When MAX-phase InNZr$_2$ is calculated with rVV10, the calculated bandgap is 0.00 eV. We ran BEEF-vdW on tetragonal C$_4$CoKO$_4$ [#82] and found that its hole conductivity effective mass (directional harmonic mean) is 4.172 m_e. We ran HSE on cubic GaS (gallium(II) sulfide) [#225] and found that its mean atomic volume is 17.7 Å³ per atom. Experiment gives GaS (P63/mmc) a volume of 21.57 Å³/atom (diffraction). When tetragonal AuPt$_3$Zn$_4$ [#123] is calculated with GGA-PBEsol, the mean atomic volume is 14.3 Å³ per atom. We ran r2SCAN+D3(BJ) on orthorhombic C$_2$H$_6$Cl$_5$SeTa [#36] ((001)-plane biaxial strain: -2%) and found that its mean atomic volume is 16.8 Å³ per atom. When cubic Pt$_3$Ta [#225] is calculated with HISS, the DOS within ~0.2 eV of E$_F$ is 0.629 states/eV per atom, the average electron speed at the Fermi level is 5.593 10⁵ m/s, the elastic constant C$_{11}$ is 161.5 GPa, the elastic constant C$_{12}$ is 343.2 GPa and the elastic constant C$_{44}$ is 156.9 GPa. When orthorhombic Al$_2$As$_6$GaIn$_3$ [#21] is calculated with r²SCAN, the mean atomic volume is 25.5 Å³ per atom. When cubic Br$_6$CaGe [#225] is calculated with PET-MAD-S 1.6 (machine-learned potential), the lowest optical-branch frequency at the BZ center (negative for an imaginary mode) is -49.90 1/cm. When orthorhombic AsGa$_3$InSb$_3$ [#38] is calculated with r²SCAN, the mean atomic volume is 28.8 Å³ per atom. When orthorhombic Al$_3$BP$_4$ [#38] is calculated with GGA-PBEsol, the mean atomic volume is 18.1 Å³ per atom. We ran Stillinger-Weber (force field) on Cd4HgZnTe6 [P3m1] (+2% uniaxial strain along [0001]) and found that its mean atomic volume is 33.2 Å³ per atom. We ran r²SCAN on MnCo2Ni [P4/mmm] (remark: doubtful: it relaxed to a cell whose proportions differ from the given one's by over 8%) and found that its elastic constant C$_{33}$ is 218.8 GPa, its elastic constant C$_{44}$ is 97.15 GPa and its largest local magnetic moment (spin contribution) is 3.556 μ_B. We ran LDA on trigonal Se$_6$SnTi$_2$ [#162] and found that its DOS within ~0.2 eV of E$_F$ is 0.382 states/eV per atom. When hexagonal Kr (krypton) [#194] is calculated with HSE06+D3, the lattice parameter a is 4.275 Å, the unit-cell edge length c is 6.982 Å, the ρ$_{calc}$ is 2.518 g/cm^3, the avg. NN distance r$_{NN}$ is 4.275 Å, the minimum first-shell distance around Kr is 4.275 Å and the first-shell Kr bond distance (max.) is 4.276 Å. Experiment gives Kr (P63/mmc) a = 4 Å (film, 26 K). Experiment gives Kr (fcc, Fm-3m) a density of 3 g/cm³ (85 K, X-ray). When Ca3TeO6 [R-3] is calculated with GGA-PBEsol, the ΔE$_f$ is -2.47 eV atom⁻¹. When tetragonal Ce$_2$CuO$_4$ [#139] is calculated with LDA, the magnetization M is 0.15 μB per atom. When trigonal Al$_3$Ga$_3$N$_4$P$_2$ [#156] ([11$\bar{2}$0] axis strained uniaxially by -4.5%) is calculated with LDA, the DOS within ~0.4 eV of E$_F$ is 0.096 states/eV per atom. When hexagonal La2O2S [P-3m1] is calculated with LDA (remark: without LO-TO splitting), the highest phonon wavenumber at q = 0 (without LO–TO splitting) is 416 1/cm. We ran HSE on monoclinic Al$_5$Hf$_2$Ir [#12] and found that its θ$_D$ from the mean sound velocity is 357.4 K. We ran GGA-PBEsol on La2Pd3ZnSb4 [P-4m2] (on the lattice of La2Ni3ZnSb4) and found that its DOS within ~0.2 eV of E$_F$ is 0.324 states/eV per atom. We ran PET-OMat-S (machine-learned potential) on ZrAl3-type Pd3In [I4/mmm] (+1.5% uniaxial strain along [001]) and found that its total energy per atom referenced to zero strain is 0.721 meV atom⁻¹ and its axial stress under uniaxial loading (tensile positive) is 0.957 GPa. We ran BEEF-vdW on Al6NP4As [P3m1] (remark: without LO-TO splitting) and found that its highest phonon wavenumber at q = 0 (without LO–TO splitting) is 675 1/cm. We ran LDA on orthorhombic CoCuMgZn [#47] and found that its DOS within ~0.2 eV of E$_F$ is 0.523 states/eV per atom and its average electron speed at the Fermi level is 3.512 10⁵ m/s. When rhombohedral AuPd [#166] is calculated with GGA-PBEsol (remark: doubtful: the k-mesh, or the interpolation on it, may be too coarse), the DOS within ~0.4 eV of E$_F$ is 0.896 states/eV per atom.